DFT results

Within vdW-DF-C09, Ca2CdIBr5 (Cm) (+2.4% uniaxial strain along [010]) is found to have a volume of 30.3 Å^3/atom.
Cd2SiO4 (P-3m1) was studied in DFT-r2SCAN, where its volume equals 13.2 Å^3/atom.
the Hf-Sn compound Hf2Sn (#194) was studied in r²SCAN+SOC, where its volume equals 21.3 Å^3/atom.
Within DFT-r2SCAN, the tin silicide SnSi5 (#156) is found to have a volume of 22.3 Å^3/atom.
Experiment gives unstrained CoPt3 (Pm-3m) a volume of 14.06 Å³/atom (diffraction). the Co-Pt compound CoPt3 (#12) ((001)-plane biaxial strain: +1.2%) was studied in DFT-PBEsol, where its volume equals 14.3 Å^3/atom.
As measured, unstrained BN (F-43m) has a volume of 5.91 Å³/atom (diffraction). c-boron nitride ((110)-plane biaxial strain: +1.6%) was studied in GFN1-xTB (tight binding), where its volume equals 6.1 Å^3/atom.
BGa2As2Sb (#156) was studied in PET-OMat-S (machine-learned potential), where its volume equals 22.0 Å^3/atom.
Within r²SCAN+rVV10, Hf3NbC2Si2 (#156) is found to have a volume of 14.9 Å^3/atom.
Within DFT-r2SCAN, zinc titanium nitride (#122) ((001)-plane biaxial strain: +1.5%) is found to have a volume of 12.1 Å^3/atom.
Within r²SCAN+rVV10, the platinum lead bismuth oxide PtPbBiO6 (#149) is found to have a volume of 13.7 Å^3/atom.
V4IBr7 (P3m1) was studied in BEEF-vdW (remark: not the ground state), where its volume equals 29.2 Å^3/atom.
the platinum silicide Pt4Si (#87) was studied in DFT-r2SCAN, where its volume equals 15.2 Å^3/atom.
the tantalum cobalt germanide Ta4CoGe (#97) was studied in DFT-PBEsol, where its volume equals 15.8 Å^3/atom.
Within MACE-MPA-0 (machine-learned potential), CoSiP2 (#5) is found to have a volume of 16.4 Å^3/atom.
the Ta-Ru-Al-Zn compound Ta2Ru6AlZn3 (#107) was studied in DFT-r2SCAN, where its volume equals 14.2 Å^3/atom.
Hf4Si3Ge (Pmm2) was studied in DFT-HSE06, where its volume equals 20.2 Å^3/atom.